Simulation summary

## xenotime YPO4(110), 7.3 Å film
SevenNet-l3i5 (machine-learned potential) results
surface energy: 0.85 J/m2

## FeGa(110) (space group Pm-3m), 6.1 Å film
DFT (PBEsol) results
work function: 4.68 eV

## marcasite FeTe2(010) (space group Pnnm), 12.3 Å film
DFT (PBEsol) results
mean distance to the nearest neighbour: 2.498 Å
distance between the film's outermost nuclei: 11.36 Å
shortest distance between two atoms: 2.447 Å

## B1 PbS
DFT-LDA results
shear modulus (Hill average): 33.95 GPa
Young's modulus (Hill average): 86.69 GPa
elastic constant C11: 159.1 GPa
elastic constant C12: 17.60 GPa
elastic constant C44: 19.74 GPa
Poisson's ratio (Hill average): 0.277
experimental value: shear modulus = 33 GPa (cubic, polycrystal, 293 K), Young's modulus = 68.95 GPa (polycrystal, resonant ultrasound spectroscopy), C11 = 126.1 GPa (rock salt, 300 K), C12 = 29.8 GPa (galena, single crystal, 298 K), C44 = 23 GPa (300 K), Poisson's ratio = 0.276 (isotropic average of measured elastic constants)

## Nb6AlIn (space group Pm-3)
DFT (PBE) results
computed band gap: 0.00 eV

## CdMgSSe (space group Pmm2)
HSE06@PBE results
computed band gap: 2.40 eV

## ScInGa2O6 (space group R3)
SCAN results
computed widest gap near the Fermi level: 3.368 eV
computed gap between filled and empty levels: 3.368 eV

## α-quartz SiO2 (space group P3221)
DFT (PBEsol) results
lattice constant a: 4.949 Å
lattice constant c: 5.442 Å
density: 2.592 g/cm³
mean distance to the nearest neighbour: 1.621 Å
shortest distance between two atoms: 1.621 Å
experimental value: a = 4.91, c = 5.41 Å (quartz, powder, natural mineral in iron ore, XRD Rietveld refinement), density = 2.65 g/cm³ (β-quartz (low-temperature, trigonal), 298 K)

## YCuAsP (space group P4/nmm)
PET-OMAD-S (machine-learned potential) results
bulk modulus: 104 GPa

## YAuSn (space group P63mc), point defect V_Au^{×}, 36-atom cell
WC results
density of states within about 0.4 eV of the Fermi level: 0.196 states/eV per atom

## Ni2GeSi (space group Pmc21), (010) surface, 17.2 Å film
DFT (PBE) results
density of states within about 0.2 eV of the Fermi level: 0.452 states/eV per atom

## Ga6TeSe3S2 (space group Cm)
PET-MAD-S 1.6+D3(BJ) (machine-learned potential) results
formation energy: -0.68 eV/atom

## TiTaSi2(100) (space group Immm), 8.9 Å film
DFT (PBE) results
mean distance to the nearest neighbour: 2.569 Å
distance between the film's outermost nuclei: 7.242 Å
shortest distance between two atoms: 2.530 Å

## GeSi2N4(010) (space group P21/m), 4.5 Å film
DFT (PBEsol) results
surface energy: 2.74 J/m2

## γ-InSe, point defect Sn_In (site 1 of 2), 1 in 14
r²SCAN+D3(BJ) results
substitution energy: 1.55 eV

## zinc blende GaAs
PET-OMat-S+D3(BJ) (machine-learned potential) results
shear modulus (Hill average): 39.12 GPa
Young's modulus (Hill average): 98.07 GPa
elastic constant C11: 101.9 GPa
elastic constant C12: 48.45 GPa
elastic constant C44: 50.53 GPa
Poisson's ratio (Hill average): 0.253
experimental value: shear modulus = 48.8 GPa (zincblende, isotropic polycrystal average), Young's modulus = 120 GPa (zincblende), C11 = 119 GPa (zincblende, 300 K, recommended value), C12 = 53.8 GPa (zinc blende, 300 K), C44 = 59.4 GPa (at room temperature, on a single crystal), Poisson's ratio = 0.24

## SnSSe (space group Pm)
PBE+D3(BJ) results
volume: 24.1 Å³/atom

## SnGe3AsS2Cl (space group Pm), two-dimensional structure, 1 layer
HSE06@PBE results
remark: doubtful
ionization energy: 4.46 eV

## Li2MgPb(0001) (space group P63/mmc), 4.3 Å film
DFT (PBEsol) results
surface energy: 0.42 J/m2

## CsBrF6(11-20) (space group R-3), 11.9 Å film
r²SCAN+D3(BJ) results
computed smallest direct gap: 4.105 eV

## W4Mo(0001) (space group R-3m), 9.1 Å film
EAM (force field) results
surface energy: 3.34 J/m2

## SrSi2 (space group P4132)
r2SCAN meta-GGA results
lattice constant a: 6.539 Å
experimental value: a = 6.515 Å (diffraction)

## VNbCN(11-20) (space group P3m1), 7.2 Å film
DFT (PBEsol) results
density of states within about 0.2 eV of the Fermi level: 0.811 states/eV per atom

## SnS(010) (space group Pnma), 4.0 Å film
r2SCAN meta-GGA results
electron affinity: 3.87 eV
experimental value: SnS (Pnma): electron affinity = 3.65 eV (single crystal, 300 K, XPS and IPES)